DFT results

LaO2PuSb2Zn2 in P4mm, No. 99; r²SCAN; V/N: 21.0 Å3/atom
CaF11Pd2 in I4/mcm, No. 140; r²SCAN; V/N: 14.0 Å3/atom
C20H36N4O10 in P-1, No. 2; r2SCAN+rVV10; V/N: 8.2 Å3/atom
Ni2RuCu in P4/mmm; r²SCAN; V/N: 11.5 Å3/atom
N6NbSc2Zr3 in C2/m, No. 12; r²SCAN; V/N: 11.6 Å3/atom
CoH4Mg2 in Cmcm, No. 63; r²SCAN; V/N: 9.2 Å3/atom
AcO4RbSi in P2_1/m, No. 11; r²SCAN; V/N: 18.5 Å3/atom
CaAgCl4 in I41md; r2SCAN+rVV10; V/N: 26.2 Å3/atom
Sc2Ni12Si7 in P-3; r²SCAN; V/N: 12.2 Å3/atom
V2Mo4Ge3C3 in C2/c; r²SCAN; V/N: 12.7 Å3/atom
Cd4MnS5 in R3m; r2SCAN+rVV10; V/N: 24.3 Å3/atom
GaMg in Cmcm, No. 63; r²SCAN; V/N: 19.8 Å3/atom; vs measured: GaMg (I41/a): volume = 19.16 Å³/atom (diffraction)
Co8Mg3Zr in P3m1, No. 156; r²SCAN; V/N: 13.4 Å3/atom
C10H8N6O4Tl2 in P2_1/c, No. 14; r2SCAN+rVV10; V/N: 11.1 Å3/atom
GaNbRh2 in I4/mmm, No. 139; r²SCAN; V/N: 14.7 Å3/atom
GeZr in Cmcm, No. 63; r²SCAN; V/N: 18.8 Å3/atom